According to r2SCAN+rVV10, the (010) facet of sigma-nickel pyrophosphate (9.8 Å thick film) (remark: not the ground state) has a net magnetization of 0.36 μ_B/atom.
According to r2SCAN+rVV10, the (110) facet of cobalt zinc germanide (Co2ZnGe) (P4/mmm, tetragonal) (6.0 Å thick film) has a specific surface energy of 1.78 J/m^2.
According to DFT-LDA, a Br substitutional on B in AlB2-type molybdenum diboride (site fraction 1/16) has a density of electronic states g(E) within roughly 0.4 eV on either side of the Fermi level of 0.405 states/eV per atom.
At the r2SCAN meta-GGA level, the Ag-Cu compound AgCu3 (Imma, orthorhombic) shows an average volume per atom of 12.9 A^3/atom.
According to DFT (PBEsol), RuI3 (P-31m) has a density of electronic states g(E) within roughly 0.4 eV on either side of the Fermi level of 1.023 states/eV per atom, a spin polarization near E_F of -3.82 % and a largest local spin magnetic moment μ_spin of 0.079 Bohr magnetons.
According to HSE06 hybrid DFT, the Ta-Rh-Pt compound Ta3RhPt2 (P4/mmm, tetragonal) has a density of electronic states g(E) within roughly 0.4 eV on either side of the Fermi level of 0.500 states/eV per atom.
According to optPBE-vdW, the (11-20) facet of scandium silver germanide (ScAgGe) (P-6m2, hexagonal) (8.6 Å thick film) has a density of electronic states g(E) within roughly 0.2 eV on either side of the Fermi level of 0.594 states/eV per atom.
At the HSE06 hybrid DFT level, Mg5ZnS5Se (R3, rhombohedral) shows an average volume per atom of 22.7 A^3/atom.
At the r2SCAN+rVV10 level, the (001) facet of nickel zinc silicide (Ni8ZnSi2) (Immm, orthorhombic) (15.8 Å thick film) shows a WF of 5.07 eV.
According to r2SCAN+D3(BJ), a freestanding sheet of ordered Hf0.2Zr0.8Se2 (C2/m, monoclinic) (number of layers: 2) (remark: doubtful) has an electron effective mass of 0.42 m0.
According to HSE06 hybrid DFT, a Bi substitutional on Mo (11-fold site) in Mo-Al compound MoAl4 (Cm, monoclinic) (site fraction 1/6) has a substitution energy E_sub of 3.99 eV.
At the DFT (PBEsol) level, the Zr-Rh-Pd-Al compound Zr3Rh2PdAl3 (P-62m, hexagonal) shows an average volume per atom of 17.0 A^3/atom.
At the DFT (PBEsol) level, the (010) facet of hafnium titanium tantalum nitride (Hf3Ti2TaN6) (C2/m, monoclinic) (9.3 Å thick film) shows a density of electronic states g(E) within roughly 0.2 eV on either side of the Fermi level of 0.438 states/eV per atom.
At the HSE06 hybrid DFT level, lithium silver gallium sulfide (LiAgGa2S4) (I-4, tetragonal) shows an average volume per atom of 20.9 A^3/atom.
At the HISS level, a neutral Rh vacancy defect in a sheet of RhPoBr (36-atom simulation cell) shows an E_vac − E_CBM of 4.64 eV.
At the DFT (PBEsol) level, the (010) facet of Cu2GeS2Se (Imm2, orthorhombic) (5.6 Å thick film) shows an E_vac − E_CBM of 4.69 eV.
At the r2SCAN meta-GGA level, the (100) surface of Ta2Ge (Pnma) (13.6 Å film) shows a WF of 3.56 eV.
At the HLE17 level, sodium actinium iron hydride (NaAcFeH6) (P3m1, trigonal) shows a calculated width of the largest electronic gap close to E_F of 1.797 eV and a calculated HOMO-LUMO energy gap ΔE_HL of 1.797 eV.
According to r2SCAN meta-GGA, zirconium rhenium selenide (ZrReSe4) (C2/m, monoclinic) has a density of electronic states g(E) within roughly 0.4 eV on either side of the Fermi level of 0.450 states/eV per atom.
According to HSE06 hybrid DFT, a Fe substitutional on vanadium (10-fold site) in strontium vanadium oxide (SrV3O7) (Pmmn, orthorhombic) (site fraction 1/12) has a calculated HOMO-LUMO energy gap ΔE_HL of 2.041 eV, a net spin magnetization integrated over the cell of 15 Bohr magnetons and a largest local spin magnetic moment μ_spin of 3.721 Bohr magnetons.
At the r2SCAN meta-GGA level, a Nb substitutional on Pt in V-Pt compound VPt3 (Pm-3m, cubic) (site fraction 1/24) shows a density of electronic states g(E) within roughly 0.4 eV on either side of the Fermi level of 0.885 states/eV per atom, a spin polarization near E_F of 53.79 % and a largest local spin magnetic moment μ_spin of 1.857 Bohr magnetons.
At the PET-OMat-S (machine-learned potential) level, the V-Ga compound VGa3 (I4/mmm, tetragonal) shows an E_f of -0.15 eV atom⁻¹.
According to HSE06 hybrid DFT, ordered GaP0.25As0.75 (Pm, monoclinic) has a calculated width of the largest electronic gap close to E_F of 1.700 eV and a calculated HOMO-LUMO energy gap ΔE_HL of 1.700 eV. Experimentally, GaP0.25As0.75 (alloy, F-43m) has a band gap of 1.72 eV (film, photoluminescence).
According to HSE06 hybrid DFT, ZrGe2O6 (P-31m, trigonal) has an average volume per atom of 10.4 A^3/atom.
According to PBEsol+D3(BJ), K2SBrCl5 (I4mm, tetragonal) has an E_f of -1.39 eV atom⁻¹.
At the optB88-vdW level, lanthanum palladium selenide (LaPd4Se2) (P4_2/mnm, tetragonal) shows a density of electronic states g(E) within roughly 0.4 eV on either side of the Fermi level of 0.524 states/eV per atom.
At the HSE06@PBE level, a freestanding sheet of Sn3S4Se2 (C2/m, monoclinic) (number of layers: 2) shows an E_vac − E_CBM of 4.99 eV.
At the DFT (PBEsol) level, MoCoNi (P3m1) shows an average volume per atom of 12.1 A^3/atom.
At the optB86b-vdW level, a Sn substitutional on As in Ti4AuAsN2 (P-6m2, hexagonal) (site fraction 1/4) shows a density of electronic states g(E) within roughly 0.4 eV on either side of the Fermi level of 0.607 states/eV per atom.
At the r2SCAN+D3(BJ) level, the (110) surface of cubic CaZrF6 (Fm-3m) (12.0 Å film) shows an E_vac − E_CBM of 2.80 eV.
At the DFT (PBEsol) level, ThCr2Si2-type HoFe2Si2 (I4/mmm) shows a spin polarization near E_F of -62.71 % and a largest local spin magnetic moment μ_spin of 3.721 Bohr magnetons.
At the HSE06 hybrid DFT level, a neutral Zn vacancy defect in Cr-Co-Zn compound CrCo2Zn2 (I4/mmm, tetragonal) (25-atom supercell, elemental reference states) (remark: doubtful: it includes the strain energy of another functional's geometry) shows an E_f of 1.49 eV.